First-principles data

Formula & Space group & Case & Method & Maximum local spin moment [μB] & experimental value \\
\hline
monoclinic NaFeO$_{2}$ & C2/m, #12 & (001) in-plane biaxial strain of -2% & PBE+U & 4.174 & unstrained NaFeO2 (β, Pna21): ordered moment 4.2 μB (for Fe, 290 K) \\
GdYN2 & P-6m2 & at 15 GPa & PBE & 6.983 & - \\
LiMoP2O8 & P21/c & -3% uniaxial strain along [100] & LDA & 0.768 & - \\
monoclinic Cs$_{2}$Ni$_{2}$Cl$_{3}$I$_{3}$ & Cm, #8 & ferromagnetic & PBE & 1.364 & - \\
orthorhombic Na$_{2}$NiBiF$_{7}$ & Ima2, #46 & - & r2SCAN & 1.750 & - \\
Au3VO4 & C2/c & - & PBE+U & 0.000 & - \\
VNbO4 & I-4m2 & spins alternating (001) planes & PBE & 1.374 & - \\
trigonal Mg$_{7}$Mn$_{5}$O$_{12}$ & P3m1, #156 & - & r2SCAN & 4.510 & - \\
orthorhombic InCrO$_{3}$ & Pna2$_{1}$, #33 & ferromagnetic & PBE & 2.403 & InCrO3 (Pnma): ordered moment 2.5 μB (for Cr, at 1.5 K, by neutron diffraction, on a polycrystal) \\
trigonal Li$_{3}$CuCr$_{2}$F$_{12}$ & P$\bar{3}$, #147 & - & PBE+U & 2.730 & - \\
tetragonal Sr$_{2}$VO$_{3}$F & P4/nmm, #129 & - & PBE+U & 1.860 & - \\
monoclinic VOCl & P2/c, #13 & - & rev-vdW-DF2 & 1.443 & ordered moment 1.3 μB (monoclinic low-temperature phase, P112/n, for V, 2 K, neutron powder diffraction) \\